compound	space group	case	experiment	functional	remark	calculated band gap [eV]
CoCu2Pt	C2/m	-	-	r²SCAN+rVV10	-	0.0
HfNZnZr	C2/m	-	-	HSE12s	-	0.0
AlGa2InSe3Te	Cm	+1.6% biaxial strain in the (100) plane	-	B1WC	-	1.1
RbK3Zn2As2H2	Pm	-3.6% uniaxial strain along [001], other dimensions held	-	M06-SX	-	2.4
anorpiment (As2S3)	-	-	As2S3 (amorphous): optical gap 2.36 eV (298 K, Tauc gap)	M06-SX	-	2.9
beta-BMo	-	+0.5% biaxial strain in the (010) plane	unstrained BMo (β, Cmcm): band gap 0 eV (metallic, no gap)	OFR2	-	0.0
alpha-Si3N4	P31c	+4.5% shear strain between [0001] and [11-20]	unstrained Si3N4 (P31c): optical gap 5.6 eV (powder, diffuse reflectance edge)	CAM-B3LYP	-	9.4
S2Se3Zn5	R-3m	-	ZnS0.4Se0.6 (alloy, F-43m): band gap 2.83 eV (film, optical transmittance)	BLYP	-	0.0
Ge3Ru6SiZn2	I4mm	-	-	vdW-DF-cx	-	0.0
AuMgSe4Zn2	I-42m	+2.4% biaxial strain in the (001) plane, other dimensions held	-	DFT-HSE06	-	0.0
Ag2ZnSiS2Te2	Fmm2	-	-	DFT-HSE06	-	0.7
GeSbTe3	R3m	-2.4% uniaxial strain along [1-100]	-	DFT (LDA)	-	0.0
Ga2MgN4Si	Pmm2	-	-	HSE12	-	3.3
Cl	Fmmm	at 2 GPa	-	r²SCAN+D3(BJ)	doubtful	1.0
SbAl3P4	P3m1	-	-	WC	-	0.0
CdSe2TeZn2	P3m1	-	-	DFT-HSE06	-	0.7